How well do first-principles methods describe CeNiZn (P-62m)?

Lattice constant c. Calculations give 3.801 Å with r2SCAN meta-GGA and 3.845 Å with DFT (PBEsol). Measurements give 3.888 Å.

Lattice constant a. Calculations give 7.01 Å with r2SCAN meta-GGA and 6.864 Å with DFT (PBEsol). Experiment gives 7.141 Å.